Calculated properties

Calculations on a sheet of AlIn4GaTe3Se3 (-1.5% biaxial strain in its plane) with HSE06@PBE yield a theoretical Eg (direct) of 2.588 eV.
With r2SCAN, we obtain for GeSiO₄ in C2 (at 4 gigapascals) a theoretical Eg (direct) of 5.146 eV.
Calculations on rock-salt LiBr in Fm-3m (at 1.5 GPa) with TPSS yield a theoretical Eg (direct) of 5.414 eV. As measured, LiBr (Fm-3m) at ambient pressure has a band gap of 7.6 eV.
With HSE06@PBE, we obtain for Li₂GeO₃ in Cmc2₁ a theoretical Eg (direct) of 5.600 eV. Measurements on it find an optical gap of 6.0 eV.
Calculations on Zr₂SrBaO₆ in P4/mmm with TPSS yield a theoretical Eg (direct) of 3.410 eV.
Calculations on GeSi3 in R3m (-2.4% biaxial strain in the (0001) plane) with GFN1-xTB (tight binding) (remark: doubtful: the gap is so narrow that the bands may be crossed or inverted) yield a theoretical Eg (direct) of 0.855 eV.
Calculations on α-Si₃N₄ (-3.6% (0001) biaxial strain, out-of-plane dimension fixed) with HSE06@PBE yield a theoretical Eg (direct) of 6.663 eV. Experimentally, unstrained Si3N4 (P31c) has an optical gap of 5.6 eV (powder, diffuse reflectance edge).
Calculations on AlAgS₂ in R3m with PBE0 yield a theoretical Eg (direct) of 3.472 eV. Measurements on AlAgS2 (I-42d) find a band gap of 3.19 eV (single crystal, 300 K, thermoreflectance).
With GLLB-SC, we obtain for Ge4SSe3 in Pm (+1% uniaxial strain along [001], other dimensions held) a theoretical Eg (direct) of 1.609 eV.
With WC, we obtain for SiGe in P3̄m1 a theoretical Eg (direct) of 0.588 eV.
Calculations on a nanosheet of Mo₂SSe₃ with HSE06@PBE yield a theoretical Eg (direct) of 2.107 eV.
With HSE06, we obtain for cubic perovskite TiPbO₃ (at 2.5 gigapascals) a theoretical Eg (direct) of 2.685 eV.
With HSE06@PBE, we obtain for MoWSe₄ in P6̄m2 (under biaxial strain of -1% in the (0001) plane) a theoretical Eg (direct) of 2.047 eV. Experiment gives unstrained MoWSe4 (alloy, P63/mmc) a smallest direct gap of 1.6 eV (80 K, reflectance).
With HSE06, we obtain for tetragonal perovskite TiBaO₃ (under biaxial strain of +1.2% in the (110) plane) a theoretical Eg (direct) of 3.781 eV. Measurements on unstrained TiBaO3 (tetragonal, P4mm) find a smallest direct gap of 3.05 eV (single crystal, 298 K, from k^2 extrapolation, optical absorption edge).
Calculations on SnCsBrCl₂ perovskite in P4/mmm with GW (G₀W₀@LDA) yield a theoretical Eg (direct) of 1.191 eV. Experimentally, SnCsBrCl2 (alloy, Pm-3m) has a band gap of 2.42 eV (diffuse reflectance).
Calculations on Pb2LaNbO6 in C2/m (+1% biaxial strain in the (010) plane) with HSE06@PBE yield a theoretical Eg (direct) of 3.282 eV.
Calculations on 2H-SiC in P63mc (started as wurtzite) with PBEsol yield a theoretical Eg (direct) of 3.841 eV. In experiments on SiC (cubic, F-43m), the smallest direct gap is 6.0 eV (300 K).
With HSE06, we obtain for In₆Se₇ in P2₁/m (remark: doubtful: the step to a band edge, which was taken from another method's bands, may not hold here) a theoretical Eg (direct) of 0.554 eV. Experimentally, it has a smallest direct gap of 0.77 eV (300 K, microthermoreflectance).
Calculations on Pb₂SSe in R3̄m (under biaxial strain of +1% in the (112̄0) plane) with HSE06 yield a theoretical Eg (direct) of 0.966 eV. When unstrained PbS0.5Se0.5 (alloy, Fm-3m) is measured, the band gap is 0.33 eV (300 K).
Calculations on NbCuO₃ in R3̄c (under biaxial strain of -2% in the (0001) plane) with r2SCAN yield a theoretical Eg (direct) of 0.438 eV. Experimentally, unstrained NbCuO3 (C2/m) has a smallest direct gap of 2.09 eV (powder, diffuse reflectance).
Calculations on PbAs₂S₄ in Pnma (under biaxial strain of +0.75% in the (010) plane) with PBEsol0 yield a theoretical Eg (direct) of 2.267 eV.
Calculations on Al₄P₃As in R3m (applied [0001]–[112̄0] shear of +3%) with HSEsol yield a theoretical Eg (direct) of 2.776 eV.
Calculations on CoSbS in P2₁3 (-0.5% [001] uniaxial strain) with PBE yield a theoretical Eg (direct) of 0.713 eV. When unstrained CoSbS (Pbca) is measured, the band gap is 0.69 eV (polycrystal, Arrhenius slope of the intrinsic resistivity above 700 K).
Calculations on 3R-MoSSe (under biaxial strain of -2% in the (0001) plane) with HSE06@PBE yield a theoretical Eg (direct) of 2.370 eV.
With r²SCANh, we obtain for Al₂LaYO₆ in P3̄m1 a theoretical Eg (direct) of 5.093 eV.
Calculations on NbTaLi₂O₆ in C2 ([001] axis strained by +1%, remaining dimensions unchanged) with PBE yield a theoretical Eg (direct) of 3.878 eV.
With PBE, we obtain for Ba₃GeSe₄ in Pm3̄m (constrained to the Ba₃GeS₄ lattice) a theoretical Eg (direct) of 1.182 eV.
With PBEsol, we obtain for antifluorite SnK₂Cl₆ a theoretical Eg (direct) of 2.353 eV.
Calculations on orthorhombic SiS₂ with r²SCAN+D4 yield a theoretical Eg (direct) of 3.510 eV.
Calculations on TiSe₂O₆ in P2₁/c (under biaxial strain of +1.6% in the (001) plane) with PBEsol yield a theoretical Eg (direct) of 2.583 eV.
With PBE0@PBE, we obtain for Au₃KS₂ in C2/m ([001] axis strained by +2.25%, remaining dimensions unchanged) a theoretical Eg (direct) of 2.885 eV.
Calculations on zinc-blende BP in F-43m with HSEsol yield a theoretical Eg (direct) of 4.338 eV. In the lab, BP (F-43m) shows a smallest direct gap of 4.25 eV (film, photo- and electroreflectance).